First-principles data

Q: What does hybrid DFT (HSE06) give for a (010)-oriented surface of CsNa$_{2}$F$_{3}$ (space group #71) (6.9 Å slab)?
A: The mean distance to the nearest neighbour is 2.359 Å, the distance between the film's outermost nuclei is 4.614 Å and the shortest distance between two atoms is 2.184 Å.

Q: What does DFT (r2SCAN) give for a neutral Rh vacancy (5-fold site) in SrRh6Ge3Si (space group P-6m2) (33-atom cell)?
A: The mean outward shift of the defect site's first shell of neighbours is -0.012 Å and the largest shift of a host atom is 0.061 Å.

Q: What does DFT-LDA give for a neutral vacant C site (next to 1 Nb and 5 Ta) in Ta$_{3}$NbV$_{2}$C$_{6}$ (space group #99) (48-atom host supercell)?
A: The density of states within about 0.4 eV of the Fermi level is 0.455 states/eV per atom.

Task: estimate the hybrid DFT (HSE06) result for a (001)-oriented surface of CuGaOS (space group #14) (5.9 Å slab).
Answer: surface energy 0.60 J/m2

Q: What does DFT (r2SCAN) give for a Bi-for-Ca substitution in SrCaNI (space group #160) (substituted fraction x = 1/7)?
A: The lattice constant a is 3.915 Å, the lattice constant c is 22.74 Å, the mean distance from the doped site to its 3 nearest neighbours is 2.488 Å and the change in volume per atom is 1.261 %.

Task: estimate the DFT (PBEsol) result for Si substituting for Bi in K2AuBi (space group Cmcm) (1 in 8).
Answer: substitution energy 1.23 eV

Task: estimate the PBEsol+D3(BJ) result for Mg$_{2}$CdZnO$_{4}$ (space group #115).
Answer: calculated widest gap near the Fermi level 1.389 eV and calculated gap between filled and empty levels 1.389 eV

Task: estimate the r²SCAN+SOC result for YZr$_{2}$Pt$_{9}$ (space group #123).
Answer: density of states within about 0.4 eV of the Fermi level 0.362 states/eV per atom

Q: What does v2-sregTM give for a Pd-for-Au substitution (site 3 of 3) in La$_{2}$Au$_{4}$CuGa$_{3}$ (space group #115) (dopant: Pd, 25%)?
A: The density of states within about 0.4 eV of the Fermi level is 0.587 states/eV per atom.

Task: estimate the DFT (r2SCAN) result for CaZn$_{3}$Ga (space group #107).
Answer: lattice constant a 4.176 Å and lattice constant c 10.69 Å

Q: What does HISS give for a (010)-oriented surface of Cu$_{2}$CdSiS$_{3}$Se (space group #8) (7.7 Å slab)?
A: The calculated band gap is 3.13 eV.

Task: estimate the DFT (PBEsol) result for Sc$_{4}$CSe$_{3}$ (space group #65).
Answer: density of states within about 0.4 eV of the Fermi level 0.356 states/eV per atom

Task: estimate the HISS result for a (001)-oriented surface of ordered Mg$_{0.5}$Zn$_{0.5}$S (space group #62) (13.7 Å slab).
Answer: calculated smallest direct gap 3.828 eV

Task: estimate the DFT (r2SCAN) result for Ba$_{3}$Sr$_{3}$Ir$_{3}$Al$_{2}$Ga (space group #8).
Answer: density of states within about 0.4 eV of the Fermi level 0.768 states/eV per atom, shear modulus (Hill average) 7.41 GPa, Young's modulus (Hill average) 20.22 GPa, highest zone-centre vibration of the computed cell 324.9 cm⁻¹, energy of mixing from BaSrIrGa and BaSrIrAl in the R3m structure -2.409 meV/atom and Poisson's ratio (Hill average) 0.365

Experimentally, Sr2SnO4 (Cmce) has an optical gap of 4.6 eV (roughly, at an unstated temperature, by optical absorption).
Task: estimate the MGGAC result for Sr$_{2}$SnO$_{4}$ (space group #138).
Answer: calculated widest gap near the Fermi level 4.107 eV and calculated gap between filled and empty levels 4.107 eV

Q: What does DFT (PBEsol) give for a neutral B interstitial in NpAl3 (space group Pm-3m) (32-atom cell) (remark: not the ground state)?
A: The largest shift of a host atom is 1.219 Å.

Q: What does r²SCAN+D3(BJ)-ATM give for W$_{2}$Mo$_{3}$S$_{4}$Se$_{6}$ (space group #8)?
A: The calculated smallest direct gap is 1.575 eV.

Q: What does DFT (r2SCAN) give for the (100) surface of Sr2TeH2 (space group I4/mmm) (10.3 Å film)?
A: The distance between the film's outermost nuclei is 8.238 Å and the shortest distance between two atoms is 2.290 Å.

Q: What does DFT (PBEsol) give for a neutral vacant O site (2-fold site) in FeBiO$_{4}$ (space group #109) (pure-element reservoirs, 36-atom supercell)?
A: The defect formation energy is 1.48 eV.

Q: What does HISS+SOC give for a (010)-oriented surface of Tl$_{2}$Cu$_{2}$HfSe$_{4}$ (space group #12) (7.7 Å slab)?
A: The electron affinity is 4.03 eV.

Task: estimate the DFT (PBEsol) result for a neutral vacant Al site in Hf$_{2}$Cr$_{3}$Al (space group #166) (24-atom host supercell).
Answer: density of states within about 0.4 eV of the Fermi level 1.205 states/eV per atom

Q: What does vdW-DF2 give for a Ge-for-In substitution (next to 3 Ag, 12 Cu and 1 In) in AgCu$_{8}$In$_{3}$ (space group #156) (substituted fraction x = 1/9)?
A: The density of states within about 0.4 eV of the Fermi level is 0.309 states/eV per atom.

Task: estimate the DFT (r2SCAN) result for a neutral vacant Ni site (site 1 of 2) in Ni$_{2}$GaGeO$_{6}$ (space group #146) (40-atom host supercell).
Answer: mean outward shift of the defect site's first shell of neighbours 0.105 Å and largest shift of a host atom 0.232 Å

Task: estimate the DFT-LDA result for BaNiGe (space group Pnma).
Answer: density of states within about 0.4 eV of the Fermi level 0.626 states/eV per atom

Q: What does PET-OMAD-S (machine-learned potential) give for a (001)-oriented surface of Sn$_{2}$Se$_{3}$ (space group #62) (14.3 Å slab)?
A: The surface energy is 0.11 J/m2.

Task: estimate the hybrid DFT (HSE06) result for a (100)-oriented surface of CoPt$_{2}$Ni (space group #139) (7.5 Å slab).
Answer: calculated band gap 0.00 eV

Q: What does hybrid DFT (HSE06) give for Pd$_{3}$Cu$_{3}$Sn$_{2}$ (space group #25)?
A: The density of states within about 0.4 eV of the Fermi level is 0.273 states/eV per atom.

Task: estimate the DFT-LDA result for a (101)-oriented surface of MgSc$_{5}$Ir$_{4}$ (space group #123) (12.3 Å slab).
Answer: calculated band gap 0.00 eV

Q: What does sX-LDA give for a (010)-oriented surface of IrPTe (space group #31) (9.8 Å slab) (remark: doubtful)?
A: The work function is 5.09 eV.

Q: What does DFT (PBEsol) give for Mg2Hg3Zn2SbTe6 (space group P1) (close pair) (remark: doubtful: the cells may differ in a second way, such as a distortion that only some of them made, so their differences needn't come from the stated change)?
A: The calculated widest gap near the Fermi level is 0.232 eV.

Task: estimate the DFT (r2SCAN) result for a (100)-oriented surface of Pt$_{2}$CuGa (space group #139) (6.0 Å slab).
Answer: work function 4.95 eV

Task: estimate the r²SCAN+rVV10 result for a Sb-for-Co substitution in L12 TaCo$_{3}$ (space group #221) (substituted fraction x = 1/24).
Answer: density of states within about 0.4 eV of the Fermi level 0.705 states/eV per atom